DFT results

When ZrMo2O7 (P-1) is calculated with r2SCAN+rVV10, the crystallographic density D$_x$ is 5.58 g cm⁻³, the E$_{compound}$ − E$_{competing}$ phases is 45 meV atom⁻¹, the cohesive energy per atom is 6.38 eV/atom and the D(E$_F$) is 0.11 per eV per atom.

We ran r2SCAN on cubic SrHfO$_3$ and found that its formation energy from the elements is -3.61 eV/atom. In experiments on SrHfO3 (monoclinic), the formation enthalpy is -1827 kJ/mol.

When Ga$_4$SnSb$_2$Te (I$\bar{4}$2m) is calculated with r2SCAN+rVV10, the volume per atom is 28.9 Å³/atom.

When intermetallic NbMn$_3$Os (P2$_1$) is calculated with r2SCAN, the magnetization M is 0.01 μ_B/atom.

We ran HSE06 on CsK$_2$Si$_2$NH$_4$F$_{20}$ (P2$_1$) and found that its calculated smallest valence-to-conduction band separation at the same k-point is 6.63 eV.

When NaMgIrH$_6$ (sodium magnesium iridium hydride) (R$\bar{3}$m) is calculated with r2SCAN, the crystallographic density D$_x$ is 5.04 g cm⁻³, the E$_{compound}$ − E$_{competing}$ phases is 5 meV atom⁻¹ and the cohesive energy per atom is 3.13 eV/atom.

We ran r2SCAN on intermetallic ScMo$_2$ (P4/nmm) and found that its volume per atom is 18.1 Å³/atom.

We ran r2SCAN on AlN (Pnma) (no spin) and found that its volume per atom is 11.8 Å³/atom. In the lab, AlN (P63mc) shows a volume of 10.43 Å³/atom (diffraction).

We ran r2SCAN on intermetallic V$_4$MnNi$_{10}$ (Immm) and found that its calculated energy gap is 0.00 eV.

When Cu$_3$ZnBeO$_5$ (copper zinc beryllium oxide) (Pmna) is calculated with a test of r2SCAN+U's magnetic order (no splitting calculated) (remark: not an altermagnet), the average altermagnetic splitting ⟨ΔE⟩ from HSE06 is 0.000 eV.

We ran r2SCAN on intermetallic WFe (P6$_3$/mmc) and found that its bulk modulus K is 228 GPa.

When SrIn$_2$RuO$_6$ (strontium indium ruthenium oxide) (R3) is calculated with r2SCAN, the formation energy from the elements is -1.91 eV/atom.